Calculated properties

r2SCAN+D4 run on Cd3ZnS3Te in P3m1, +3% biaxial strain in the (0001) plane finished: energy difference ΔE with respect to the unstrained lattice = 12.20 meV atom⁻¹, average in-plane stress (tensile positive) = 2.439 GPa
BEEF-vdW run on TaNi6Sn in P4/mmm finished: cell volume per atom = 12.9 Å³/atom
DFT-PBEsol run on orthorhombic Zr₂AuAg in #65 finished: bulk modulus = 131 GPa
DFT-PBEsol run on tetragonal DySc₄ in #139 finished: magnetic moment = 0.97 μ_B/atom
DFT-HSE06 run on monoclinic Pb₃Sn₃SeS₅ in #8, -0.75% biaxial strain in the (100) plane finished: a = 7.099 Å, b = 12.14 Å, unit-cell edge length c = 7.924 Å, crystallographic density D_x = 6.196 g cm⁻³, mean nearest-neighbour distance = 2.760 Å, minimum first-shell distance around Pb = 2.784 Å
TPSS run on tetragonal Pd₅Pt in #123 finished: DOS within ~0.2 eV of E_F = 2.093 states/eV per atom
PET-OMat-S (machine-learned potential) run on cubic TiFeNiAl in #216 finished: lowest optical phonon frequency at Γ (imaginary shown as negative) = 206.9 cm⁻¹
DFT (LDA) run on Ta2Fe2MoNi in C2/m finished: DOS within ~0.4 eV of E_F = 1.114 states/eV per atom, spin polarisation in the vicinity of the Fermi level = 3.33 %, highest spin moment of any atom = 0.508 μ_B
PET-OMat-S (machine-learned potential) run on rock-salt CdO, +2.4% biaxial strain in the (001) plane finished: cell volume per atom = 14.0 Å³/atom; vs observed: unstrained CdO (Fm-3m): volume = 12.94 Å³/atom (diffraction)
DFT-PBEsol run on LaPdSi in P-6m2 finished: bulk modulus = 98 GPa
DFT-HSE06 run on MgC2 in C2/m finished: crystallographic density D_x = 2.211 g cm⁻³, mean nearest-neighbour distance = 1.566 Å, a = 6.586 Å, b = 3.436 Å, unit-cell edge length c = 6.659 Å, conventional unit cell angle β = 105.6 degrees; vs observed: MgC2 (tetragonal, P42/mnm): density = 2.1 g/cm³
rev-vdW-DF2 run on tetragonal Hf₂Ge in #140 finished: cell volume per atom = 19.3 Å³/atom
DFT-PBEsol run on triclinic Ba₃Sc₂ZrS₅O₄ in #1 finished: cell volume per atom = 20.0 Å³/atom
PET-OMat-S (machine-learned potential) run on hcp Ag in P63/mmc, -2% biaxial strain in the (11-20) plane finished: cell volume per atom = 17.6 Å³/atom; vs observed: unstrained Ag (P63/mmc): volume = 17.81 Å³/atom (diffraction)
DFT-PBEsol run on NiAuSn4 in P4/mmm finished: DOS within ~0.4 eV of E_F = 0.471 states/eV per atom, Γ-point frequency of the computational cell's topmost phonon branch = 162.5 cm⁻¹
PET-OMat-S (machine-learned potential) run on tetragonal YRh₂B₂C in #139 finished: formation energy from the elements = -0.61 eV atom⁻¹
PET-OMAD-S (machine-learned potential) run on CdIn4Bi4S in R3m finished: cell volume per atom = 35.3 Å³/atom
DFT-PBEsol run on BaCaC4N4S4 in C2 finished: CBM effective mass = 1.52 m₀
r2SCAN+SOC run on cubic HfCu₂Al in #225, on the lattice of TiCu2Al finished: DOS within ~0.2 eV of E_F = 0.264 states/eV per atom, average Fermi velocity = 8.396 10⁵ m/s
DFT-r2SCAN run on Mg8Ir2MnCu in P422 (remark: not the ground state) finished: cell volume per atom = 18.6 Å³/atom
DFT-PBEsol run on orthorhombic WPd₃ in #69 finished: DOS within ~0.4 eV of E_F = 0.641 states/eV per atom, Γ-point frequency of the computational cell's topmost phonon branch = 251.4 cm⁻¹
rSCAN run on rhombohedral ordered Cd₀.₇₅Hg₀.₂₅Te in #160, +2.25% uniaxial strain along [1-100] finished: computed E_g (direct) = 0.407 eV; vs observed: Cd0.75Hg0.25Te (alloy, F-43m): optical gap = 1.15 eV (film, electrodeposited as x = 0.72, annealed at 300 C with Hg loss, optical absorption)
PET-OMat-S (machine-learned potential) run on tetragonal Pd₂AgGa in #139 finished: cell volume per atom = 15.6 Å³/atom
TPSSh run on monoclinic Cu₂HgSiSeS₂Te in #8 finished: computed E_g (direct) = 1.036 eV